Computed values

At the DFT-PBE level, RbPN₂ (R-3m, rhombohedral) shows a volume of 11.7 Å^3/atom. At the DFT-r2SCAN level, NpNiB₄ (Cmmm, orthorhombic) shows a ρ of 9.69 g/cm³, an E_compound − E_competing phases of 57 meV/atom, an E_coh per atom of 6.13 eV atom⁻¹ and a N(E_F) of 0.38 per eV per atom. At the DFT-PBE level, Ba3InS4Cl (I4/mcm) shows a ρ of 4.42 g/cm³, an E_compound − E_competing phases of 12 meV/atom and an E_coh per atom of 4.21 eV atom⁻¹. According to DFT-r2SCAN, Li₅MgZnN₃ (R3m, rhombohedral) has a formation energy of -0.51 eV atom⁻¹. At the DFT-r2SCAN level, caesium tetrafluoroborate (CsBF₄) (Pnma, orthorhombic) shows a formation energy of -3.26 eV atom⁻¹. Measurements on it find a formation enthalpy of -1887.8 kJ/mol, or -3.261 eV/atom (298 K). According to DFT-r2SCAN, lithium tetrafluoroaurate (LiAuF₄) (C2/m, monoclinic) has a volume of 13.0 Å^3/atom. As measured, LiAuF4 (C2/c) has a volume of 12.22 Å³/atom (diffraction). At the DFT-r2SCAN level, WReC (P6₃/mmc, hexagonal) (treated as non-magnetic) shows a volume of 11.9 Å^3/atom. At the DFT-HSE06 level, Cs₂KZn₃As₃ (P6₃/mmc, hexagonal) shows a computed direct band gap of 1.17 eV. According to r2SCAN+rVV10, RbSrBi (P4/nmm, tetragonal) has a formation energy of -0.86 eV atom⁻¹. At the diffusion Monte Carlo on cohesion (with LDA's fixed nodes) level, Be₉B₄₀ (P1, triclinic) shows an E_coh (DMC) of 5.55 eV atom⁻¹. According to DFT-r2SCAN, FeV2Se4 (I41md) has a computed energy band gap of 0.24 eV. According to DFT-PBE, A15 Mo₃Al has a B_0 of 223 GPa. According to DFT-r2SCAN, K₅NiOTe₂ (P2₁, monoclinic) has a volume of 34.1 Å^3/atom. At the DFT-PBE level, Mg₂TaN₃ (Cc, monoclinic) shows a ρ of 7.08 g/cm³, an E_compound − E_competing phases of 18 meV/atom and an E_coh per atom of 5.57 eV atom⁻¹. At the DFT-HSE06 level, Li4V5O8(AsO4)3 (Pm) shows a volume of 12.3 Å^3/atom. According to DFT-HSE06, Mg₂ZnWO₆ (R3, rhombohedral) has a computed energy band gap of 4.59 eV. At the DFT-HSE06 level, RbSr₂InBr₆ (Pmn2₁, orthorhombic) shows a computed direct band gap of 4.43 eV. At the DFT-r2SCAN level, EuRhSiH (P4/nmm, tetragonal) shows a magnetic moment per atom of 1.70 μB per atom. According to DFT-r2SCAN, Rb₂Ni₅Se₅ (Pmmm, orthorhombic) has a formation energy of -0.48 eV atom⁻¹. According to r2SCAN+U, Li₂La₂Ti₃O₁₀ (I4/mmm, tetragonal) has a ρ of 5.04 g/cm³ and an E_compound − E_competing phases of 15 meV/atom. According to DFT-r2SCAN, Ti4N5 (P-1) has a ρ of 4.71 g/cm³, an E_compound − E_competing phases of 45 meV/atom, an E_coh per atom of 6.46 eV atom⁻¹ and a N(E_F) of 0.21 per eV per atom. According to DFT-r2SCAN, Cs₂Hg₂I₅Br (C2, monoclinic) has a magnetic moment per atom of 0.00 μB per atom. According to HSEsol, NaAgBr4 (P21/c) has a formation energy of -0.64 eV atom⁻¹. At the r2SCAN+rVV10 level, YScSe3 (P2/m) shows a ρ of 4.72 g/cm³, an E_compound − E_competing phases of 16 meV/atom and an E_coh per atom of 5.40 eV atom⁻¹. According to DFT-r2SCAN, LaGdNi₂ (Amm2, orthorhombic) has a maximum local magnetic moment of 7.12 μ_B, a magnetisation μ_0M of 1.01 T, a Fermi-level spin polarization magnitude of 5 % and an energy advantage of parallel spin alignment over the best alternative arrangement of 3 meV per magnetic atom. According to DFT-HSE06, CuGa₂AsTe₂ (I-4m2, tetragonal) has a formation energy of -0.42 eV atom⁻¹. According to DFT-HSE06, iron(II) molybdate (FeMoO₄) (F-43m, cubic) has a computed direct band gap of 1.69 eV. At the DFT-PBE level, Eu2TeS (R-3m) shows a ρ of 6.49 g/cm³, an E_compound − E_competing phases of 41 meV/atom, an E_coh per atom of 4.24 eV atom⁻¹ and a N(E_F) of 0.39 per eV per atom. According to DFT-PBE, samarium aluminate (SmAlO₃) (Pnma, orthorhombic) (remark: 4f moments left out) has a magnetic moment per atom of 0.00 μB per atom. At the r2SCAN+rVV10 level, Mn₂AsTe (I4/mmm, tetragonal) shows a volume of 25.9 Å^3/atom. At the DFT-r2SCAN level, Na2MnP (Cmcm) shows a magnetic moment per atom of 0.00 μB per atom. At the DFT-HSE06 level, cesium sodium bismuth chloride (Cs₂NaBiCl₆) (Fm-3m, cubic) shows a computed direct band gap of 4.85 eV.